Calculated properties

formula & symmetry & experiment & functional & V/N [A^3/atom] \\
\hline
CuIrS2 & P21/m & - & PBEsol & 17.9 \\
Rh2Cu2Zn3 & R-3m & - & r2SCAN & 12.9 \\
Ca$_{2}$AgGaN & P2$_{1}$/m & - & PET-MAD-S 1.6 (machine-learned potential) & 19.7 \\
AlB2-type tungsten diboride & P6/mmm & volume = 8.03 Å³/atom (diffraction) & WC & 8.7 \\